First-principles data

r²SCAN+D3(BJ) gives N at the O position (N_O) in montroydite (HgO) (1/16 substitution) a substitution energy of 3.55 eV.
HSEsol predicts that a free-standing 2D crystal of MoSeTe [Pmn21] (thickness of 2 layers) has a calculated smallest direct gap of 0.348 eV.
MS2 gives Ru substituting for Fe in LaFe4Sb12 [Im-3] (12.5% Ru) a net spin moment of the cell of 1.974 μB and a largest spin moment on one atom of 0.482 μB.
PBEsol predicts that the (010) surface of PtNi2 [P21/m] (6.7 Å film) has a work function of 4.44 eV.
r2SCAN predicts that a neutral O vacancy (V_O) (4-fold site) in HgO2Zn [P3m1] (36-atom supercell) has a calculated widest gap near the Fermi level of 0.607 eV and a calculated gap between filled and empty levels of 0.607 eV.
HSE06@PBE predicts that BiSbSeTe2 [Pm] has a calculated band gap of 0.21 eV.
MACE-MPA-0 (machine-learned potential) gives the (11-20) face of Mn2P2Sr [P-3m1] (5.7 Å thick) a surface energy of 1.04 J/m2.
revPBE predicts that the (11-20) surface of RuIr [R-3m] (4.1 Å film) has a work function of 4.52 eV.
LDA predicts that O2STeZr2 [P21] has a shortest distance between two atoms of 2.080 Å.
r2SCAN gives SrZrO2 [R3m] a lattice constant a of 3.654 Å, a lattice constant c of 19.92 Å, a density of 4.561 g/cm³, a mean distance to the nearest neighbour of 2.144 Å and a shortest distance between two atoms of 2.007 Å.
PBEsol gives a free-standing 2D crystal of Ga2STe (remark: doubtful) an ionization energy of 5.35 eV.
HSE06@PBE gives Ge at the N position (Ge_N) (site 4 of 4) in alpha-N4Si3 (1/16 substitution) a calculated widest gap near the Fermi level of 2.450 eV, a calculated gap between filled and empty levels of 1.425 eV, a net spin moment of the cell of 1 μB and a largest spin moment on one atom of 0.184 μB. Measurements on undoped N4Si3 (P31c) find an optical gap of 5.6 eV (powder, diffuse reflectance edge).
PBEsol gives B at the C position (B_C) in CHfNTi [R-3m] (with 12.5% boron) a density of states within about 0.4 eV of the Fermi level of 0.315 states/eV per atom.
r²SCAN+rVV10 predicts that a free-standing 2D crystal of CrSiTe3 [R-3] (thickness of 2 layers) has a largest spin moment on one atom of 3.198 μB.
MACE-MPA-0 (machine-learned potential) gives WC-type MoN a volume of 9.9 Å³/atom. In experiments on MoN (P63mc), the volume is 10.01 Å³/atom (diffraction).
r²SCAN+rVV10 gives the (001) surface of Pd3B [Pnma] (9.7 Å film) a density of states within about 0.2 eV of the Fermi level of 0.365 states/eV per atom.
rev-vdW-DF2 gives a sheet of GeSb2Te4 [R3m] (1 layer) a mean electron mass of 0.10 m_e.
PBE gives Mo3S6Se2Ta [Pm] (remark: doubtful) a density of states within about 0.4 eV of the Fermi level of 0.252 states/eV per atom.
PBE gives the (100) face of Al4CuIr [I422] (12.2 Å thick) a work function of 4.25 eV.
LDA gives the (11-20) face of Pb2Se3Sn [P-3m1] (6.4 Å thick) (remark: doubtful: it includes the strain energy of another functional's geometry) a surface energy of 0.65 J/m2.
PBE gives a (110) film of CoFe (about 10 Å thick) a density of states within about 0.2 eV of the Fermi level of 0.616 states/eV per atom, a spin polarisation near the Fermi level of -51.58 % and a largest spin moment on one atom of 2.851 μB.
SCAN predicts that a neutral Ni vacancy (V_Ni) in nisbite (NiSb2) (24-atom supercell, Ni-rich conditions) (remark: doubtful: it includes the strain energy of another functional's geometry) has a defect formation energy of 1.80 eV.
PBE predicts that the (001) face of MoSi6Ta2 [C222] (19.6 Å thick) (remark: doubtful: it includes the strain energy of another functional's geometry) has a surface energy of 2.21 J/m2.
PBEsol gives the (100) face of PbSnTe4Tl2 [C2/m] (7.4 Å thick) a mean distance to the nearest neighbour of 3.039 Å, a distance between the film's outermost nuclei of 6.526 Å and a shortest distance between two atoms of 2.948 Å.
revPBE predicts that alpha-GeTe [R3m] (remark: doubtful: it includes the strain energy of another functional's geometry) has an energy of formation of -0.04 eV/atom. As measured, it has a formation enthalpy of -7.8 kcal/mol (298 K).
PBE+D3(BJ) gives N at the Se position (N_Se) in S3SeSnZr [P3m1] (1/4 substitution) a substitution energy of 2.58 eV.
EAM (force field) predicts that the (11-20) face of AgAlCo [P3m1] (5.6 Å thick) has a surface energy of 1.30 J/m2.
PBEsol gives Cd at the In position (Cd_In) in GaInO3 [R3c] (with 25% cadmium) a net spin moment of the cell of 0.998 μB and a largest spin moment on one atom of 0.130 μB.
rev-vdW-DF2 predicts that Si at the Al position (Si_Al) in Al2Ga4NP5 [C2] (1/6 substitution) (remark: doubtful: it includes the strain energy of another functional's geometry) has a substitution energy of 1.64 eV.
SCAN predicts that neutral antisite Si on the Ge sublattice (Si_Ge) (site 2 of 4) in GeSi2 [P3m1] (36-atom supercell) has a calculated widest gap near the Fermi level of 0.715 eV and a calculated gap between filled and empty levels of 0.715 eV.
LDA gives the (001) face of Mg3Ru2 [P4132] (3.5 Å thick) a density of states within about 0.2 eV of the Fermi level of 0.998 states/eV per atom.
PBE+D3(BJ) gives a free-standing 2D crystal of NbS2Se2Ta [Cm] (number of layers: 1) a mean distance to the nearest neighbour of 2.504 Å, a height between the outermost atoms of 3.345 Å, a lattice constant a of 3.376 Å and a lattice constant b of 5.863 Å.